DFT results

BiScO3 (R3c) by DFT (PBE) → formation energy -2.34 eV/atom
tetragonal Rb2NaBiCl6 (P4/mmm), biaxial ε∥ = +1%, (001) plane by DFT (PBE) → lattice constant a 5.517 Å, lattice constant c 11.35 Å, density 2.960 g/cm³, mean distance to the nearest neighbour 2.863 Å, shortest distance from Cl to its first shell of neighbours 2.666 Å, longest distance from Cl to its first shell of neighbours 2.758 Å
MoSi2-type TaNi2, biaxial ε∥ = +2.25%, (100) plane by DFT (r2SCAN) (remark: without LO-TO splitting) → highest zone-center phonon 239 cm-1
monoclinic LiAgCuTe2 (C2/m) by DFT (LDA) (remark: doubtful: it includes the strain energy of another functional's geometry) → formation energy -0.04 eV/atom
monoclinic CrTi2VC4 (C2/m), biaxial ε∥ = +1.6%, (100) plane by GFN1-xTB (tight binding) → volume 8.7 Å³/atom
orthorhombic Fe7Zn5C3 (Pmma) by DFT (PBE) → magnetic moment 0.52 μB/atom
orthorhombic H2HgGeO4 (Pmc21) by SCAN (remark: doubtful: it includes the strain energy of another functional's geometry) → formation energy -1.09 eV/atom
hexagonal Mo3AlC2 (P63/mmc), biaxial ε∥ = +1.2%, (0001) plane by DFT (PBEsol) → volume 12.4 Å³/atom
hexagonal Ta2WN3 (P-62m) by PET-OMAD-S (machine-learned potential) → bulk modulus 317 GPa
trigonal IrNi3Si2 (P-3m1) by DFT (PBE) → formation energy -0.51 eV/atom
α-Si3N4, biaxial ε∥ = -1.6%, (0001) plane by GFN1-xTB (tight binding) → computed band gap 5.05 eV [lab value: unstrained Si3N4 (P31c): optical gap 5.6 eV (powder, diffuse reflectance edge)]
monoclinic Cd3AlGaSnO8 (Cm), biaxial ε∥ = +1%, (010) plane by PET-OMAD-S+D3(BJ) (machine-learned potential) → volume 12.4 Å³/atom
rhombohedral Ni6HgSn (R-3m) by SevenNet-l3i5 (machine-learned potential) → elastic constant C11 226.1 GPa, elastic constant C12 126.6 GPa, elastic constant C13 94.57 GPa, elastic constant C33 235.8 GPa, elastic constant C44 20.33 GPa
tetragonal Cu2ZnTiSe4 (I-42m) by PET-MAD-S 1.6 (machine-learned potential) → formation energy -0.72 eV/atom
rhombohedral Ga7As6Sb (R3m) by HSE06+D4 → computed smallest direct gap 0.462 eV
rhombohedral ordered Ga0.5Al0.5P0.5Sb0.5 (R3m), biaxial ε∥ = +3%, (10-10) plane by DFT (PBEsol) (remark: without LO-TO splitting) → highest zone-center phonon 369 cm-1
HfSSe, sheet by WC+SOC → hole mass (harmonic mean over directions) 0.172 m_e
trigonal AlBN2 (P3m1) by DFT (r2SCAN) → volume 8.2 Å³/atom
In4Se3S (R3m), -2.4% biaxial strain in the (0001) plane by hybrid DFT (HSE06) → computed smallest direct gap 1.247 eV
tetragonal HgInAlTe4 (I-4), ε_[110] = +1.2%, uniaxial by DFT (PBEsol) → volume 32.9 Å³/atom
rhombohedral ordered ScIn0.5Ga0.5O3 (R3), biaxial ε∥ = +1%, (0001) plane by PW91 → volume 11.9 Å³/atom
monoclinic Li2NiAlO4 (C2/m), biaxial ε∥ = -1.5%, (001) plane by PET-OMat-S (machine-learned potential) → energy relative to the unstrained cell 3.249 meV/atom, mean in-plane stress, positive in tension -4.202 GPa
hexagonal Ba2MnS3 (P-6) by SevenNet-0 (machine-learned potential) (remark: doubtful: it relaxed to a cell whose proportions differ from the given one's by over 8%) → shear modulus (Hill average) 7.97 GPa, Young's modulus (Hill average) 21.62 GPa, elastic constant C11 42.82 GPa, elastic constant C12 31.70 GPa, elastic constant C13 9.93 GPa, elastic constant C33 42.35 GPa
monoclinic YSc2BN4 (Cm), at 6 gigapascals by DFT (PBEsol) → hole mass (harmonic mean over directions) 0.705 m_e
Au5Sb (R32) by PET-OMat-S (machine-learned potential) → elastic constant C44 21.76 GPa, Poisson's ratio (Hill average) 0.428, longitudinal speed of sound in a polycrystal 2.943 km/s, transverse speed of sound in a polycrystal 1.042 km/s, elastic Debye temperature 131.8 K
monoclinic SiO2 (C2/c), ε_[001] = -3%, uniaxial by non-SCC DFTB (tight binding) → volume 13.5 Å³/atom [lab value: unstrained SiO2 (C2/c): volume 17.22 Å³/atom (diffraction)]
RbAuSe (Cmcm) by PW91 → volume 35.3 Å³/atom [lab value: volume 31.76 Å³/atom (diffraction)]
orthorhombic InBAsSb (Pmm2) by DFT (PBEsol) → density of states within about 0.2 eV of the Fermi level 0.408 states/eV per atom, mean Fermi velocity 6.855 10⁵ m/s
orthorhombic ordered In0.5Al0.5BP2 (Amm2), uniaxial [001] strain of +2%, laterally clamped by AM05 (remark: doubtful: the gap is so narrow that the bands may be inverted) → hole mass (harmonic mean over directions) 0.270 m_e
In2NAs (P-4m2) by PBE+D3(BJ) (remark: without LO-TO splitting) → highest zone-center phonon 404 cm-1
rhombohedral Mo3Zr2N5 (R-3m) by DFT (LDA) → density of states within about 0.2 eV of the Fermi level 0.512 states/eV per atom
VMnZn (Ama2) by RPBE → computed band gap 0.00 eV